First-principles data

| Formula | Symmetry | System | experimental value | Functional | Remark | Result |
|---|---|---|---|---|---|---|
| ordered Ge₀.₇₅Si₀.₂₅O₂ | Immm | -3.6% strain along [100], no Poisson relaxation | - | PBE | - | mean electron effective mass 0.31 m_e |
| V₂PAsS₆ | Cm | - | - | LDA | - | density of states within about 0.2 eV of the Fermi level 0.572 states/eV per atom; spin polarisation near the Fermi level 90.17 %; largest spin moment on one atom 1.654 μB |
| Pt | - | - | bulk modulus 278.3 GPa (fcc) | optB86b-vdW | - | bulk modulus 268 GPa |
| BaSn₃O₄ | - | 2D sheet | - | PBE+D3 | doubtful | ionization energy 4.9 eV |
| Al₃B₃N₄P₂ | Cm | - | - | LDA | - | density of states within about 0.4 eV of the Fermi level 0.110 states/eV per atom |
| Mg₂Ni₂Nb₂O₉ | P3̄c1 | - | - | PBE+U | - | lattice constant a 5.202 Å; lattice constant c 14.11 Å |
| α-quartz SiO₂ | - | ε_[0001] = +1%, uniaxial | unstrained SiO2 (P3221): volume 12.55 Å³/atom (diffraction) | WC | - | volume 13 Å³/atom |
| MnNiF₄ | Cmmm | ε_[100] = -0.8%, uniaxial | - | PET-OMat-S (machine-learned potential) | - | volume 13 Å³/atom |
| ordered Hf₀.₄Zr₀.₆O₂ | C2/m | +1.5% [001]/[010] shear strain | - | r2SCAN | doubtful | hole mass (harmonic mean over directions) 0.711 m_e |
| PtPdSi | F-43m | +1.5% uniaxial strain along [001] | - | PET-MAD-S 1.6 (machine-learned potential) | - | lowest optical phonon at the zone centre (negative if imaginary) 157.9 cm⁻¹ |
| K3Cl2I | P-6m2 | at 6 GPa | - | LDA | - | volume 26 Å³/atom |
| Mn₃S₂Se | I4̄m2 | ferromagnetic order | - | PBE | - | lattice constant a 4.054 Å; lattice constant c 17.19 Å; density 3.621 g/cm³; mean distance to the nearest neighbour 2.464 Å |